Computed values

NaVSe$_{2}$ (space group No. 166) by PBE → magnetic moment 0.5 μ_B/atom
Bi2Te2Se (space group R-3m) by LDA (remark: without LO-TO splitting) → highest phonon wavenumber at q = 0 (without LO–TO splitting) 153 cm^-1 [measured: highest zone-centre phonon 157.7 cm⁻¹ (8 K, Raman scattering)]
PbZnI$_{4}$ (space group No. 156) by PBE+D3(BJ) → reciprocal of the direction-averaged inverse hole effective mass 0.800 m_0
lithium orthotitanate (Li$_{4}$TiO$_{4}$) (space group No. 63), +1% uniaxial strain along [001] by LDA (remark: doubtful: the k-points may have missed a band edge, or a crossing of bands) → electron effective mass m* 3.76 m_0
SnPtSe$_{4}$ (space group No. 11) by rev-vdW-DF2 → computed energy band gap 0.2 eV
wurtzite cadmium sulfide (space group No. 186) by r²SCAN → computed energy band gap 1.6 eV [measured: band gap 2.53 eV (wurtzite, 300 K)]
B$_{2}$NP (space group No. 160), +0.75% biaxial strain in the (0001) plane by MS2 → computed smallest direct gap 1.816 eV
silicon carbide (SiC) (space group No. 44) by PBE → electron effective mass m* 0.64 m_0 [measured: SiC (alpha, wurtzite, P63mc): electron mass 0.6 m_e (300 K)]